Cu2ScN2I (#119)
functional: BLYP
bulk elastic modulus: 101 GPa

Ga4SbAs3 (#215)
functional: PBE
bulk elastic modulus: 57 GPa

TiNbSi2 (#65), biaxial ε_∥ = -1.2%, (001) plane
functional: PBEsol
lowest q = 0 optical phonon frequency ν_opt (minus sign if imaginary): 60.01 cm-1

LaTaO4 (Cmc21)
functional: r2SCAN
atomic volume: 13.7 Å^3/atom
measured: volume = 13.70 Å³/atom (diffraction)

BiSbTe3, two-dimensional structure, biaxial strain ε_∥ = +0.8%
functional: PBE0@PBE
remark: doubtful
E_vac − E_CBM: 3.97 eV

CoNi2Si6 (#71), biaxial ε_∥ = -0.75%, (001) plane
functional: GFN1-xTB (tight binding)
atomic volume: 14.3 Å^3/atom

Fe3Co2Ni (Cmmm), +2% biaxial strain in the (001) plane, other dimensions held
functional: PBE
density of states within about 0.2 eV of the Fermi energy: 1.056 states/eV per atom
spin polarisation of the electronic states near the Fermi level: -73.19 %
largest local magnetic moment (spin contribution): 2.809 μ_B
⟨σ_∥⟩ (tension positive): 6.702 GPa

BTaC2 (#160)
functional: MACE-MPA-0 (machine-learned potential)
remark: doubtful: it relaxed to a cell whose proportions differ from the given one's by over 8%; without LO-TO splitting
ω_max(Γ): 702 cm-1